DFT results

crystal, symmetry, case, expt., method, remark, result
Cd3Ag2Y2, C2/m, -, -, GGA-PBEsol, -, electronic DOS in a window of about ±0.2 eV centered on the Fermi energy 0.646 states/eV per atom
Pt3Pd3Cr2, Fmmm, "AFM, alternating (010) planes", -, GGA-PBEsol, -, mass density 14.65 g cm⁻³; nearest-neighbor distance averaged over all atoms 2.712 Å
Ge3Si3C4, Imm2, under +0.75% shear between [010] and [100], -, r2SCAN+D3(BJ), -, electronic DOS in a window of about ±0.2 eV centered on the Fermi energy 0.115 states/eV per atom
pyrochlore lead metastannate, -, at a pressure of 4 GPa, "PbSnO3 (Fd-3m) at ambient pressure: band gap = 2.8 eV (powder, UV-vis diffuse reflectance)", GGA-PBEsol, -, calculated band gap 0.00 eV
C6H8I4Hg2N2, P-1, -, -, r2SCAN+D3(BJ), -, unit cell dimension a 4.429 Å; b-axis lattice constant 8.410 Å; c-axis lattice parameter 10.93 Å; mass density 4.334 g cm⁻³; nearest-neighbor distance averaged over all atoms 1.559 Å; minimum first-shell distance around C 1.085 Å
C8H10N14O4, P-1, -1% (001) biaxial strain, -, r2SCAN+D4, doubtful, effective mass of electrons 4.89 m_e
Sn2HfS2Se4, P3m1, -, -, rev-vdW-DF2, -, formation energy per atom -0.76 eV/atom
AlFe2Ge, Fmm2, "AFM, alternating (010) planes", -, BEEF-vdW, doubtful, net magnetization 0.00 μB per atom